WSSe (R3m), isolated sheet, 5 ML / PBE+D3(BJ) / energy of cleavage: 0.70 J m-2
ordered Cd0.5Zn0.5Cl2 (C2/m), isolated sheet, layer number N = 1 / HSE06@PBE / ionization potential (IP): 8.88 eV
In3NPAs (P3m1), S-for-P substitution (S(P)), on 1 of 4 sublattice sites / PBEsol / a-axis length: 3.989 Å / lattice parameter c: 9.940 Å / average bond length at the dopant site (4 nearest neighbors): 2.595 Å / lattice volume change on a per-atom basis: 0.371 %
hexagonal La2O3 (P-3m1), neutral O vacancy (4-fold site), under +1.5% of biaxial strain in the (0001) plane, 30-atom cell, La-rich / PET-OMat-S (machine-learned potential) / formation enthalpy: 0.79 eV
gallium monosulfide (R3m), isolated sheet, 2 ML / HSE06@PBE / calculated minimum direct band gap: 3.110 eV [expt.: bulk GaS (hexagonal layered, P63/mmc): smallest direct gap 3.1 eV]
nickel monosilicide, (010)-oriented film, thickness ≈ 10 Å / PBE / work function φ: 4.88 eV
beryllium dichloride (P-3m1), isolated sheet, layer number N = 1 / r²SCAN+D4 / electron affinity: 1.43 eV
Pt3Gd (Pm-3m) / PBEsol / electronic density of states near the Fermi level (within about 0.2 eV): 0.668 states/eV per atom / average v_F: 4.160 10⁵ m/s / electron spin polarization in an energy window around E_F: -2.77 % / largest atomic spin magnetic moment: 6.916 Bohr magnetons
GaInO3 (0001) surface (R-3), 4.7 Å slab / HSE06@PBE / ionization potential (IP): 6.51 eV
ordered Zr0.5Ti0.5Se2 (P2/m) / PBE+D3(BJ) / mean atomic volume: 22.2 A^3/atom [expt.: volume 23.13 Å³/atom (diffraction)]
Sb2STe2 (R3m), sheet, 3 layers / PBE+D3(BJ) / energy of cleavage: 0.59 J m-2
TaNb2AsP2 (Cm), S substituting for P (site 3 of 4), 1 in 12 / PBE / a-axis length: 12.05 Å / lattice parameter b: 3.381 Å / lattice parameter c: 10.13 Å / average bond length at the dopant site (6 nearest neighbors): 2.561 Å / lattice volume change on a per-atom basis: -0.179 %
Ti4ZrHfN6 (100) surface (C2/m), 4.6 Å slab / MACE-MPA-0 (machine-learned potential) / surface energy γ: 2.72 J m-2
ordered Ta0.5Nb0.5N (P-6m2) / r2SCAN / electronic density of states near the Fermi level (within about 0.2 eV): 0.050 states/eV per atom
MoReS2Se2 (Cm) / rev-vdW-DF2 / electronic density of states near the Fermi level (within about 0.2 eV): 0.444 states/eV per atom
ordered In0.5Ga0.5Bi (11-20) surface (R-3m), 8.5 Å slab / PW91 (remark: doubtful) / electronic density of states near the Fermi level (within about 0.2 eV): 0.543 states/eV per atom
Y4AsPS3 (P-6m2) / LDA / B_0: 75 GPa
bismuthinite (Bi2S3) (Pnma), sheet, 1 layer / PBE+D3(BJ) / average electron effective mass: 0.31 m₀
TiHfS2Se2 (Pm) / LDA / electronic density of states near the Fermi level (within about 0.4 eV): 0.206 states/eV per atom
zinc blende Sn0.5Ge0.5 (110) surface, slab thickness 6.5 Å, H-passivated / LDA / electron affinity: 3.93 eV
Ti3LiS6 (P-3m1), neutral antisite Li on the S sublattice (Li(S)) (site 3 of 3), 40 atoms per supercell, pure elements as reference / PBE+D3(BJ) / formation enthalpy: 3.81 eV
Ga3P2As (100) surface (Imm2), 3.9 Å slab / PBEsol / calculated energy band gap: 1.68 eV
Cd5Se4Te (I-4m2) / PBE / hole conductivity effective mass (directional harmonic mean): 0.131 m₀ / shear modulus (VRH average): 14.53 GPa / Hill-averaged Young's modulus: 39.17 GPa / elastic stiffness coefficient c11: 67.43 GPa / elastic stiffness coefficient c12: 25.04 GPa
blue gold (In2Au), (111) face, 11.3 Å slab / PBE+D3(BJ) (remark: doubtful: it includes the strain energy of another functional's geometry) / surface energy γ: 0.83 J m-2